In experiments on unstrained CaO (Fm-3m), the highest zone-centre phonon is 295 cm⁻¹ (infrared dielectric response). At the r2SCAN meta-GGA level, rock-salt quicklime (biaxially strained by -0.8% in the (111) plane) (remark: without LO-TO splitting) shows an ω_max(Γ) of 293 cm^-1.

Experiment gives unstrained VO2 (low-temperature phase, P21/c) a highest zone-centre phonon of 710 cm⁻¹ (infrared-active, E perpendicular to a_m, infrared spectroscopy). According to GGA-PBEsol, paramontroseite VO2 [Pnma] (-1% biaxial strain in the (001) plane) (remark: without LO-TO splitting) has an ω_max(Γ) of 652 cm^-1.

According to r2SCAN meta-GGA, Sc8Zr2MgZn [I4/mmm, tetragonal] (remark: without LO-TO splitting) has an ω_max(Γ) of 291 cm^-1.

According to r2SCAN meta-GGA, MnNiCu2 [I-4m2, tetragonal] (remark: without LO-TO splitting) has an ω_max(Γ) of 268 cm^-1.

According to r2SCAN meta-GGA, Ba2SrMn2O8 [R-3m, rhombohedral] (biaxially strained by +0.75% in the (0001) plane) (remark: without LO-TO splitting) has an ω_max(Γ) of 875 cm^-1.

According to HISS, Hf2AgIn [P4/mmm, tetragonal] (remark: without LO-TO splitting) has an ω_max(Γ) of 160 cm^-1.

According to r2SCAN meta-GGA, MgCu2GeTe4 [I-42m, tetragonal] (biaxially strained by +3% in the (001) plane) (remark: without LO-TO splitting) has an ω_max(Γ) of 242 cm^-1.

At the r2SCAN meta-GGA level, BeAg2GeS4 [I-42m] (on the lattice of BeAg2SnS4) (remark: without LO-TO splitting) shows an ω_max(Γ) of 491 cm^-1.

At the r2SCAN meta-GGA level, Ba2LaRuO6 [R-3] (-1% uniaxial strain along [11-20]) (remark: not the ground state; without LO-TO splitting) shows an ω_max(Γ) of 739 cm^-1.

At the EAM (force field) level, TiAl3-type TaPd3 (+3.6% uniaxial deformation along [100]) (remark: without LO-TO splitting) shows an ω_max(Γ) of 193 cm^-1.

According to GGA-PBEsol, NaSe [P-1] (remark: without LO-TO splitting) has an ω_max(Γ) of 218 cm^-1.

According to GGA-PBEsol, A15 V3Au [Pm-3n] (+1.2% biaxial strain in the (001) plane) (remark: without LO-TO splitting) has an ω_max(Γ) of 242 cm^-1.